PtNi3Ge2Si2 (Pm), +1.5% biaxial strain in the (100) plane | GGA-PBE | unit-cell parameter a: 5.353 Å | b: 3.521 Å | cell length c: 5.948 Å | ρ_calc: 8.482 g/cm³ | mean nearest-neighbour distance: 2.370 Å | minimum first-shell coordination distance d_min of Pt: 2.478 Å
ordered W₀.₅Mo₀.₅SeTe (No. 187), ε_[1-100] = +2.25%, uniaxial | rVV10 (remark: doubtful) | direction-averaged hole mass mh (harmonic mean): 0.783 mₑ
CuBr₂, sheet | DFT-LDA | frequency of the lowest Γ-point optical mode (negative values denote imaginary frequencies): 53.15 cm-1
NaCl-type BAs | revTPSS | density of states N(E) averaged over approximately EF ± 0.2 eV: 0.380 states/eV per atom | mean Fermi velocity ⟨vF⟩: 12.69 10⁵ m/s | energy difference ΔE with respect to the zincblende phase: 808.4 meV/atom
Mg₆CuMnO₈ (No. 123) | PBE+U | unit-cell parameter a: 4.273 Å | cell length c: 8.595 Å
CdBr₂, sheet, biaxial in-plane strain ε = +1.5% | GGA-PBE | mean nearest-neighbour distance: 2.832 Å | vertical distance between the top and bottom atoms: 3.076 Å | minimum first-shell coordination distance d_min of Br: 2.832 Å | first-shell Br bond distance (max.): 2.832 Å
ordered Al₀.₅Ga₀.₅P₀.₅As₀.₅ (No. 26), under +3.6% shear between [001] and [010] | LAK | direction-averaged hole mass mh (harmonic mean): 0.328 mₑ
TaWS₄, sheet | r²SCAN | work function Φ: 5.97 eV
ordered Hf₀.₅Ti₀.₅O₂ (No. 31), under 6 GPa | GGA-PBE | unit-cell parameter a: 3.099 Å | b: 9.389 Å | cell length c: 4.686 Å | ρ_calc: 7.072 g/cm³ | mean nearest-neighbour distance: 1.987 Å | minimum first-shell coordination distance d_min of Ti: 1.933 Å; vs expt.: Hf0.5Ti0.5O2 (Pbcn) at ambient pressure: density = 7.21 g/cm³
trirutile Li₂TiF₆ | GGA-PBEsol | calculated electronic band gap: 4.62 eV
PtNi₃Si₄ (No. 26) | GGA-PBEsol | density of states N(E) averaged over approximately EF ± 0.4 eV: 0.295 states/eV per atom
SnWO₅ (No. 8), under 10 GPa | r²SCAN (remark: doubtful) | electron band mass: 1.47 mₑ
B1 ZrN | GGA-PBE | DOS(EF): 0.340 states/eV per atom | mean Fermi velocity ⟨vF⟩: 10.10 10⁵ m/s | modulus of rigidity (Hill average): 150.8 GPa | modulus of elasticity (Hill average): 376.7 GPa | c11: 533.9 GPa | c12: 108.4 GPa; vs expt.: shear modulus = 153 GPa (rock salt, average shear modulus), Young's modulus = 510 GPa (fcc), C11 = 471 GPa (rock salt), C12 = 88 GPa (rock salt)
A15 Nb₃Ga (No. 223) | r²SCAN | calculated electronic band gap: 0.00 eV; vs expt.: band gap = 0 eV (a metal, no gap)
ordered Cd₀.₂Hg₀.₈Se₀.₂Te₀.₈ (No. 166) | r²SCAN | ρ_calc: 9.133 g/cm³ | mean nearest-neighbour distance: 2.986 Å | unit-cell parameter a: 4.246 Å | cell length c: 52.54 Å | Hg-site bond length averaged over the 6 nearest neighbours: 3.013 Å
trigonal Se, +1.6% equibiaxial strain in (0001), other strain components zero | HSE06@PBE | calculated direct gap Eg,dir: 1.201 eV; vs expt.: unstrained Se (P3221): smallest direct gap = 1.95 eV (at an unstated temperature)
Mg4S3Te (Pm), +1.5% uniaxial strain along [010] | GGA-PBEsol | E(ε) − E(0): 0.742 meV/atom | σ_uniaxial (tensile > 0): 0.634 GPa
CoNi₃GeSi₃ (No. 6), (001) plane strained biaxially by -2.4% | DFT-LDA | density of states N(E) averaged over approximately EF ± 0.2 eV: 0.278 states/eV per atom | E(ε) − E(0): 14.44 meV/atom | average in-plane stress (tensile positive): -8.372 GPa
ilmenite-type MgGeO₃ (No. 148) | GGA-PBEsol | calculated direct gap Eg,dir: 4.071 eV; vs expt.: MgGeO3 (Pbca): optical gap = 5.68 eV (polycrystal, 295 K, diffuse reflectance)
4H-Ge | Tersoff (force field) | volume: 22.6 Å³ per atom; vs expt.: Ge (Fd-3m): volume = 22.63 Å³/atom (298 K, diffraction)
Ge₂C₃ (No. 160) | PET-MAD-S 1.6 (machine-learned potential) | volume: 11.2 Å³ per atom
ordered Sn₀.₂₅Si₀.₇₅ (No. 115), constrained to the GeSi₃ lattice | DFT-LDA | modulus of rigidity (Hill average): 38.47 GPa | modulus of elasticity (Hill average): 104.8 GPa | c11: 193.5 GPa | c12: 83.23 GPa | c13: 106.5 GPa | c33: 164.6 GPa
CuAu-I Ga₀.₅Al₀.₅As | PBE+D3 | electron band mass: 0.07 mₑ
ordered Si₁.₅Ge₁.₅N₄ (No. 6) | GGA-PBE | calculated direct gap Eg,dir: 3.587 eV
RuCo₃ (No. 166), (0001) plane strained biaxially by -2% | optB88-vdW | density of states N(E) averaged over approximately EF ± 0.2 eV: 1.352 states/eV per atom | mean Fermi velocity ⟨vF⟩: 3.143 10⁵ m/s | DOS spin polarization near EF: -28.60 % | maximum spin magnetic moment on a single atom: 1.525 μ_B
ordered WSe₁.₅S₀.₅, sheet, biaxial in-plane strain ε = +4.8% | HSE06@PBE | calculated direct gap Eg,dir: 1.600 eV
ordered Ga₀.₂₅Al₀.₇₅Sb (No. 25), under 2 GPa | DFT-LDA | volume: 25.8 Å³ per atom
SnO, sheet, uniaxial strain of +1.5% parallel to the shortest primitive vector | PET-OMat-S (machine-learned potential) | E(ε) − E(0): -0.026 meV/atom | uniaxial stress as force per unit width (positive for tension): 0.013 N/m
CuSnO₂, sheet, biaxial in-plane strain ε = -1.5% | GGA-PBE (remark: doubtful) | work function Φ: 4.86 eV
Rb₂Sb₂Co₂O₇ (No. 12) | r²SCAN | maximum spin magnetic moment on a single atom: 2.870 μ_B
ordered ZnGe₀.₅Si₀.₅N₂ (No. 7) | HSE06@PBE | calculated electronic band gap: 3.87 eV
LaYAl₂O₆ (No. 164) | GGA-PBEsol | direction-averaged hole mass mh (harmonic mean): 1.661 mₑ | modulus of rigidity (Hill average): 64.65 GPa | modulus of elasticity (Hill average): 171.9 GPa | c11: 210.9 GPa | c12: 129.2 GPa